* Zn2HfSnW2O12 [P21212]: r2SCANh V/N 11.3 Å^3/atom
* Sr2AuGaS4 [C2/m], spin-unpolarized: DFT-r2SCAN V/N 25.4 Å^3/atom
* Y6B [Pmma]: DFT-r2SCAN V/N 29.2 Å^3/atom
* Th3P2N2 [R-3m]: DFT-r2SCAN V/N 22.1 Å^3/atom
* spinel ZnAl2Se4: DFT-r2SCAN V/N 21.2 Å^3/atom [observed: ZnAl2Se4 (I-4): volume 23.58 Å³/atom (diffraction)]
* Ba3Ni2P4 [P41212], spin-unpolarized: DFT-r2SCAN V/N 22.7 Å^3/atom
* antifluorite Be2C: r2SCAN+rVV10 V/N 6.8 Å^3/atom [observed: volume 6.77 Å³/atom (diffraction)]
* Cs4Li2Cu4NiAlF24 [P2/m]: r2SCAN+U V/N 14.2 Å^3/atom
* TiRu3O6 [P-1]: r2SCAN+U V/N 11.0 Å^3/atom
* Mn2PdPt [Cmmm]: DFT-r2SCAN V/N 14.7 Å^3/atom
* RbRa4B3N6 [Im-3m]: DFT-r2SCAN V/N 20.4 Å^3/atom
* HfInBiSe [Cmm2]: r2SCAN+rVV10 V/N 25.0 Å^3/atom
* Na2Ni2(SO4)3 [C2/c]: r2SCAN+U V/N 11.9 Å^3/atom
* Tm2YbS4 [Pnma]: DFT-r2SCAN V/N 22.4 Å^3/atom
* Zn2Ni2O5 [C2/m]: r2SCAN+U V/N 10.0 Å^3/atom
* Co6Ir [C2/m]: DFT-r2SCAN V/N 11.6 Å^3/atom
* Sc2IrO5 [P1]: DFT-r2SCAN V/N 11.5 Å^3/atom
* ZnGeO2 [Pca21]: DFT-r2SCAN V/N 14.7 Å^3/atom
* Mg2Zr [I4/mmm]: DFT-r2SCAN V/N 22.7 Å^3/atom
* PrYCr4Si4 [P4/mmm]: DFT-r2SCAN V/N 17.6 Å^3/atom
* CoIr2S5 [P21/m]: r2SCAN+rVV10 V/N 16.9 Å^3/atom
* Ti3TaC4 [Pm-3m]: DFT-r2SCAN V/N 10.4 Å^3/atom
* Mo3S7 [P1]: r2SCAN+rVV10 V/N 20.0 Å^3/atom
* Ca2RuO5 [P-1]: DFT-r2SCAN V/N 15.6 Å^3/atom
* InTiO [Pmmn]: DFT-r2SCAN V/N 17.2 Å^3/atom
* CaCuNiTe3 [Cmcm]: DFT-r2SCAN V/N 23.7 Å^3/atom
* Cr3MnAl2 [P4mm]: DFT-PBEsol V/N 11.9 Å^3/atom
* InGe3N3 [P21/m]: DFT-r2SCAN V/N 15.4 Å^3/atom
* ZrSe4 [P21/m]: r2SCAN+rVV10 V/N 26.3 Å^3/atom
* BaSrTiF6 [Pc]: r2SCAN+U V/N 15.7 Å^3/atom
* FeGaGe2 [I4/mmm], spin-unpolarized: DFT-r2SCAN V/N 15.7 Å^3/atom
* LaGaAl [P6/mmm]: DFT-r2SCAN V/N 24.8 Å^3/atom